## Li<sub>2</sub>BaTe<sub>2</sub> [P-3m1]
hybrid DFT (HSE06) results
theoretical band-gap energy: 2.85 eV

## tricalcium tungstate (Ca<sub>3</sub>WO<sub>6</sub>) [P2<sub>1</sub>/c]
DFT (r2SCAN) results
remark: without LO-TO splitting
highest-frequency Γ mode without LO–TO splitting: 812 1/cm
lab value: highest zone-centre phonon = 810 cm⁻¹ (polycrystal, Raman)

## BiSn3Te4 [R-3m]
G₀W₀@r2SCAN results
Fermi-level band narrowing in r2SCAN-based single-shot GW: -2 %
occupied band width W<sub>occ</sub> (G0W0 starting from r²SCAN): 8.60 eV
Fermi-level renormalisation factor Z from single-shot GW on r²SCAN: 0.749

## B2 LaZn
DFT (r2SCAN) results
V/N: 26.4 Å³/atom
lab value: volume = 26.37 Å³/atom (diffraction)

## TiCo<sub>3</sub>Ga<sub>2</sub> [P-3m1]
DFT (r2SCAN) results
magnetic moment: 0.00 μB/atom

## IrIn(210) slab [Pm-3m]
DFT (r2SCAN) results
vacuum work function: 4.47 eV

## AcNi<sub>2</sub>Ge<sub>2</sub> [C2/c]
r2SCAN, from the Fermi surface results
⟨ħω_p⟩: 3.10 eV

## Cu<sub>2</sub>(PO<sub>4</sub>)F [C2/c]
r2SCAN+U results
density: 4.65 g cm⁻³
ΔE vs. competing phases: -12 meV atom⁻¹

## LiBa2In7 [P-4m2]
r2SCAN+rVV10 results
V/N: 29.0 Å³/atom

## Zr<sub>4</sub>SiC<sub>2</sub> [Cmcm]
DFT (r2SCAN) results
magnetic moment: 0.00 μB/atom

## chalcopyrite-type CuPN<sub>2</sub>
hybrid DFT (HSE06) results
theoretical band-gap energy: 3.27 eV

## SrPd<sub>2</sub>Zn<sub>2</sub>(102) slab [I4/mmm]
DFT (r2SCAN) results
surface energy per unit area: 1.00 J m-2

## CuHg<sub>2</sub>InSe<sub>4</sub> [I-4], temperature: 300
Boltzmann equation in PET-MAD, on a structure that the potential relaxed and DFT didn't results
MLIP-BTE ⟨κ<sub>lat</sub>⟩ at 300 K: 0.75 W/m·K
highest principal lattice thermal conductivity at 300 K from the Peierls–Boltzmann equation with a machine-learned force field: 0.82 W/m·K
smallest principal value of the MLIP-based BTE lattice thermal conductivity tensor at 300 K: 0.71 W/m·K
max/min LTC anisotropy at 300 K (MLIP-BTE): 1.15
average lattice thermal conductivity without isotope scattering at 300 K from the Boltzmann transport equation with a machine-learned interatomic potential: 0.75 W/m·K
mean ratio of phonon linewidth to phonon frequency at 300 K from the Boltzmann equation with MLIP force constants: 5.54 %

## Y<sub>2</sub>Ge [Cmcm]
DFT-PBEsol results
V/N: 25.4 Å³/atom

## ThGeO4 [I41/a]
r2SCAN+rVV10 results
bulk modulus B<sub>0</sub>: 194 GPa
lab value: bulk modulus = 184 GPa (scheelite)

## LiGaS2 [Pna21]
a fit to the RPA's screening (on r2SCAN's bands) results
inverse screening length μ: 1.22 Å⁻¹